ordered Mg₀.₆Zn₀.₄O [R3̄m]
functional: PBEsol
elastic constant C13: 90.66 GPa
elastic constant C33: 323.7 GPa
elastic constant C44: 75.38 GPa

TiTaWSi6 [P2], -1.5% uniaxial strain along [001]
functional: r2SCAN
volume: 13.7 Å³/atom

TiHf₂Mg [Pmm2]
functional: PBEsol
volume: 20.1 Å³/atom

Sc2NbSbO8 [Cm]
functional: PBE0
calculated band gap: 5.69 eV

Al₂InScO₆ [R3], +1% biaxial strain in the (11-20) plane
functional: MACE-MPA-0 (machine-learned potential)
volume: 10.4 Å³/atom

FeMnCaP₂ [I4̄m2]
functional: PET-OMat-S (machine-learned potential)
formation energy: -0.83 eV/atom

ZrVS4 [P-3m1], +1% biaxial strain in the (0001) plane
functional: PBE+D3(BJ)
strain normal to the (0001) plane: -0.395 %

δ′-NbN, +3% uniaxial strain along [0001], other dimensions held
functional: PBEsol
remark: without LO-TO splitting
highest zone-center phonon frequency: 620 cm-1

α-WO₃ [P4/ncc], at 8 GPa
functional: PBEsol
lattice constant a: 5.104 Å
lattice constant c: 7.697 Å
density: 7.680 g/cm³
mean distance to the nearest neighbour: 1.830 Å
shortest distance from O to its first shell of neighbours: 1.771 Å
longest distance from O to its first shell of neighbours: 1.889 Å
observed: WO3 (P21/c) at ambient pressure: density 7.16 g/cm³ (crystalline, approximate); WO3 (P4/ncc) at ambient pressure: a = 5.288, c = 7.863 Å (diffraction)

zinc-blende InP [F-43m]
functional: r²SCAN+D4
volume: 25.5 Å³/atom
observed: volume 25.03 Å³/atom (diffraction)

Pb2AsVO6 [Pmm2]
functional: PBEsol
density of states within about 0.2 eV of the Fermi level: 0.200 states/eV per atom
spin polarisation near the Fermi level: 70.96 %
largest spin moment on one atom: 0.388 μB

Ti2HfMoSi4 [Pmm2], at 4 GPa
functional: PBE
lattice constant a: 3.579 Å
lattice constant b: 7.531 Å
lattice constant c: 4.454 Å
density: 6.674 g/cm³
mean distance to the nearest neighbour: 2.582 Å
shortest distance from Si to its first shell of neighbours: 2.557 Å

CoFe₇ [Cmmm], +2.4% shear strain between [010] and [001]
functional: PBE
net magnetic moment: 2.30 μB/atom

PdNiGe2 [Pmn21], +1.2% biaxial strain in the (001) plane
functional: PBE
density of states within about 0.2 eV of the Fermi level: 0.297 states/eV per atom
energy relative to the unstrained cell: 2.315 meV/atom
mean in-plane stress, positive in tension: 2.030 GPa

cubic PdSe₂, +1.5% biaxial strain in the (010) plane
functional: r²SCAN+rVV10
density: 7.258 g/cm³
mean distance to the nearest neighbour: 2.453 Å
shortest distance from Se to its first shell of neighbours: 2.399 Å
longest distance from Se to its first shell of neighbours: 2.643 Å
strain normal to the (010) plane: -2.021 %
observed: unstrained PdSe2 (distorted pyrite-type orthorhombic, Pbca): density 6.77 g/cm³

NiCoSi [P6₃/mmc], on the lattice of PdNiSi
functional: LDA
density of states at the Fermi level: 0.913 states/eV per atom
largest spin moment on one atom: 0.000 μB

CoMnTi [Imma]
functional: PBEsol
formation energy: -0.33 eV/atom

ε-FeSi [P213]
functional: r2SCAN
lowest optical phonon at the zone centre (negative if imaginary): 232.9 cm⁻¹

CuPt₂Co₆Fe₅ [P4mm]
functional: PET-OMat-S (machine-learned potential)
bulk modulus: 182 GPa

Co₂Mn₆CN [P4/mmm], on the lattice of Mn6Hg2CN
functional: TPSS
density of states within about 0.2 eV of the Fermi level: 0.761 states/eV per atom
spin polarisation near the Fermi level: -8.82 %
largest spin moment on one atom: 3.319 μB

ordered GaP₀.₅As₀.₅ [Pmn2₁], +2% biaxial strain in the (001) plane, other dimensions held
functional: PBEsol
remark: without LO-TO splitting
highest zone-center phonon frequency: 346 cm-1

alpha-FeBiO₃, +3% uniaxial strain along [0001]
functional: MACE-MPA-0 (machine-learned potential)
remark: not the ground state
volume: 13.4 Å³/atom
observed: unstrained FeBiO3 (R3c): volume 12.47 Å³/atom (295 K, diffraction)

Mo
functional: PBE
volume: 15.8 Å³/atom
observed: volume 15.57 Å³/atom (diffraction)

GdLiF₄ [Cmcm]
functional: PBE+U
net magnetic moment: 1.17 μB/atom

NbTiSr₂O₆ [I4/m]
functional: MACE-MPA-0 (machine-learned potential)
lowest optical phonon at the zone centre (negative if imaginary): -28.66 cm⁻¹

SnTiCa₂O₆ [P4/mmm]
functional: SevenNet-l3i5 (machine-learned potential)
volume: 12.6 Å³/atom

LiTi3Se6 [P-3m1], -1.2% biaxial strain in the (0001) plane
functional: PBE+D3(BJ)
lattice constant a: 3.472 Å
lattice constant c: 18.23 Å
density: 5.450 g/cm³
mean distance to the nearest neighbour: 2.544 Å
shortest distance from Ti to its first shell of neighbours: 2.522 Å
longest distance from Ti to its first shell of neighbours: 2.573 Å

LiNbBr3 [P63/mmc]
functional: revPBE
remark: doubtful
density of states within about 0.2 eV of the Fermi level: 0.491 states/eV per atom

Pt₂YSi₂ [I4/mmm]
functional: MS2
density of states within about 0.2 eV of the Fermi level: 0.581 states/eV per atom

WSnO₅ [Cm], -0.75% biaxial strain in the (001) plane
functional: r2SCAN
remark: doubtful: the cell may not be fully relaxed
mean electron effective mass: 1.74 m_e

ordered Sn₀.₂₅Si₀.₇₅ [Fmm2], -1.5% biaxial strain in the (010) plane
functional: PBEsol
remark: without LO-TO splitting
highest zone-center phonon frequency: 488 cm-1

CaTiMoO6 [P312], -1% uniaxial strain along [0001]
functional: PBEsol
energy relative to the unstrained cell: 0.459 meV/atom
uniaxial stress, positive in tension: -0.928 GPa